HISS gives MgCoGe (P4/nmm) a calculated electronic band gap of 0.0 eV.

OFR2 predicts that AuPt$_{2}$Mo (P4/mmm, tetragonal) (at the lattice parameters of MoPt$_{2}$Cu) has a calculated electronic band gap of 0.0 eV.

DFT-HSE06 predicts that HfO$_{2}$ (Pca2$_{1}$, orthorhombic) (uniaxial strain ∥ [100]: -0.5%) has a calculated electronic band gap of 6.1 eV. In experiments on unstrained HfO2 (phase not stated), the band gap is 5.9 eV.

DFT-HSE06 predicts that InCu$_{2}$W (P4/mmm, tetragonal) has a calculated electronic band gap of 0.0 eV.

rMS-RPBEl predicts that CoCN2 (P63/mmc) (-2% biaxial strain in the (0001) plane) has a calculated electronic band gap of 0.0 eV.

DFT-HSE06 gives W$_{2}$O$_{2}$I$_{7}$Br (P1, triclinic) a calculated electronic band gap of 0.3 eV.

PBEsol+SOC predicts that MnCo5Pt2 (I4/mmm) has a calculated electronic band gap of 0.0 eV.

r2SCAN+D3(BJ) predicts that AgNCO (Cmcm, orthorhombic) has a calculated electronic band gap of 2.3 eV. In the lab, AgNCO (Cmcm) shows an optical gap of 4.0 eV (optical).

DFT-PBEsol predicts that SnPb$_{4}$S$_{4}$Se (R$\bar{3}$m, rhombohedral) (ε$_{biax}$ = +2% in the (0001) plane, all other strains zero) has a calculated electronic band gap of 0.0 eV.

DFT-HSE06 gives NiScC$_{2}$ (P4/nmm, tetragonal) a calculated electronic band gap of 0.0 eV.

LDA+U predicts that Cu2GaAlO2Se2 (C2) has a calculated electronic band gap of 0.0 eV.

DFT-r2SCAN gives ScCuS$_{2}$ (I$\bar{4}$2d, tetragonal) a calculated electronic band gap of 1.3 eV. As measured, ScCuS2 (P3m1) has a band gap of 2.05 eV (powder, diffuse reflection spectroscopy).

mBEEF predicts that SnHfS$_{4}$ (P2/m, monoclinic) has a calculated electronic band gap of 0.5 eV.

r2SCAN+D4 predicts that ZnGaInO$_{4}$ (R3m, rhombohedral) (uniaxial strain ∥ [0001]: -2%) has a calculated electronic band gap of 1.9 eV. Measurements on unstrained ZnGaInO4 (R-3m) find a band gap of 3.27 eV (powder, optical gap).

DFT-HSE06 predicts that Ge2SSeTe2 (P3m1, No. 156) (using the Sn2SSeTe2 cell parameters) has a calculated electronic band gap of 0.0 eV.

DFT-HSE06 predicts that ZrCaN$_{2}$ (R$\bar{3}$m, rhombohedral) has a calculated electronic band gap of 1.4 eV.